## CdAs2 (space group I4_122, no. 98), (001) in-plane biaxial strain of -3%, no out-of-plane cell relaxation
DFT (LDA) results
energy relative to the unstrained structure: 14.31 meV atom⁻¹
average in-plane stress (σxx + σyy)/2 (tensile > 0): -3.400 GPa

## YGaN2 (space group P2/m)
PET-MAD-S 1.6 (machine-learned potential) results
volume per atom: 12.2 Å3/atom

## TiRu5Al4 (space group P4/mmm)
PET-MAD-S 1.6 (machine-learned potential) results
K0: 198 GPa

## Zr2AuC (space group P6_3/mmc, no. 194)
TM results
calculated E_gap: 0.00 eV

## ordered CsCuTe0.75Se0.25 (space group Cm, no. 8), [100] axis strained uniaxially by -3%
r2SCAN+SOC results
calculated E_gap: 1.70 eV

## Nb4AlSiC2 (space group P-6m2)
DFT (r2SCAN) results
volume per atom: 14.2 Å3/atom

## YAu2Ge2 (space group I4/mmm, no. 139), at 6 GPa
TM results
density of states within about 0.2 eV of the Fermi energy: 0.219 states/eV per atom

## hexagonal close-packed Al
BEEF-vdW results
in-plane ρ0 × λ (⊥ c): 4.992 10⁻¹⁶ Ω m²
ρλ product along [001]: 4.448 10⁻¹⁶ Ω m²

## NaLiH4O2BrI (space group Pm, no. 6), at 2 GPa
PBEsol+D3(BJ) results
volume per atom: 13.3 Å3/atom

## NiPdSi4 (space group P4/mmm, no. 123)
PET-OMat-S (machine-learned potential) results
ω_max(Γ) of the simulation cell: 352.6 cm-1

## PtNiSi (space group P4/nmm, no. 129)
r2SCAN+rVV10 results
formation energy: -0.66 eV per atom

## kesterite Cu2ZnSnSe4 (space group I-4, no. 82)
hybrid DFT (HSE06) results
formation energy: -0.53 eV per atom
measured: formation enthalpy -392 kJ/mol (calorimetry of direct synthesis from the elements)

## Ga3AlN3P (space group R3m, no. 160), (0001) plane strained biaxially by -1%
hybrid DFT (HSE06) results
calculated minimum vertical band gap: 0.903 eV

## Ru4SnN2O (space group P-6m2)
WC results
density of states within about 0.2 eV of the Fermi energy: 0.915 states/eV per atom

## YB2 (space group C2/m, no. 12), same cell size and shape as YC2
r2SCAN+SOC results
density of states within about 0.2 eV of the Fermi energy: 0.302 states/eV per atom

## TiAgAl2 (space group P4/mmm, no. 123)
DFT (r2SCAN) results
density of states within about 0.2 eV of the Fermi energy: 0.495 states/eV per atom
mean magnitude of the group velocity on the Fermi surface: 4.225 10⁵ m/s
Hill-averaged shear modulus GH: 55.10 GPa
E_VRH: 142.8 GPa
C11: 206.9 GPa
C12: 49.15 GPa

## AuAlS2 (space group R-3m)
PET-OMAD-S (machine-learned potential) results
volume per atom: 19.0 Å3/atom

## ordered In0.25Ga0.75Te0.5S0.5 (space group P3m1, no. 156), sheared by +1.12% between the [1-100] and [11-20] axes
rVV10 results
lowest optical-branch frequency at the BZ center (negative for an imaginary mode): 19.59 cm-1

## PdAu2Zn2 (space group R-3m, no. 166), at 1.5 GPa
hybrid DFT (HSE06) results
remark: without LO-TO splitting
maximum zone-center phonon frequency (no LO-TO splitting): 179 cm-1

## Na4BaSb2 (space group R-3m, no. 166)
DFT (PBEsol) results
CBM effective mass: 0.10 m₀

## FeAuNi (space group I4mm)
DFT (PBEsol) results
volume per atom: 13.0 Å3/atom

## ordered In0.5GaAl0.5PN (space group Pmm2, no. 25)
DFT (r2SCAN) results
mean bond length at the P site for 4-fold coordination: 2.346 Å

## Sr4Sb2O (space group I4mm, no. 107), +2% axial strain along [001] at fixed cross-section
TASK results
calculated E_gap: 2.07 eV

## ordered Sc0.5In0.5N (space group C2/m, no. 12), [001] axis strained uniaxially by -1.2%
DFT (r2SCAN) results
energy relative to the unstrained structure: 1.748 meV atom⁻¹
tension-positive uniaxial stress: -3.645 GPa

## Cs2Cd2SnTe4 (space group C2/m, no. 12), [100] axis strained uniaxially by -3%
DFT (LDA) results
volume per atom: 34.0 Å3/atom

## Lu2YAlO6 (space group R-3, no. 148)
DFT (r2SCAN) results
volumetric mass density: 7.578 g/cc
average distance from each atom to its closest neighbor: 2.017 Å
lattice constant a: 5.619 Å
c-axis length: 13.51 Å
average distance from the Lu site to its 6 nearest neighbors: 2.275 Å

## BaGa (space group R-3m, no. 166), +3% axial strain along [11-20] at fixed cross-section
hybrid DFT (HSE06) results
calculated E_gap: 0.00 eV

## TaW3Ni2 (space group Fmm2)
DFT (PBEsol) results
volume per atom: 14.2 Å3/atom

## CdSnS2 (space group P4/mmm, no. 123)
hybrid DFT (HSE06) results
remark: doubtful: it includes the strain energy of another functional's geometry
formation energy: -0.46 eV per atom

## Ta3V3CN2 (space group P3m1, no. 156)
DFT (PBEsol) results
K0: 261 GPa

## Pb3ZnSTe3 (space group R3m, no. 160)
r2SCAN0 results
remark: doubtful: this method may have relaxed the cell to another structure than the given one
volume per atom: 31.1 Å3/atom

## ordered In0.8Al0.2Sb (space group I-4m2, no. 119)
DFT (PBEsol) results
K0: 44 GPa